DFT results

With r2SCAN meta-GGA, we obtain for α-Co a DOS near EF (about ±0.2 eV) of 0.777 states/eV per atom, a spin polarisation of the electronic states near the Fermi level of -68.45 % and a highest spin moment of any atom of 1.900 μ_B. In experiments on it, the ordered moment is 1.71 μB (powder, for Co).
With PET-OMat-S (machine-learned potential), we obtain for an ultrathin sheet of NbWTe4 (uniaxial strain of +2% parallel to the shortest primitive vector) a strain energy of 2.340 meV atom⁻¹ and a uniaxial membrane stress (negative in compression) of 0.982 N/m.
With r2SCAN meta-GGA, we obtain for Li5Sb (No. 155) a DOS near EF (about ±0.2 eV) of 0.361 states/eV per atom.
Calculations on Hf3SnO8 (Amm2) with GW (G₀W₀@PBE) yield a computed direct gap Eg,dir of 4.503 eV.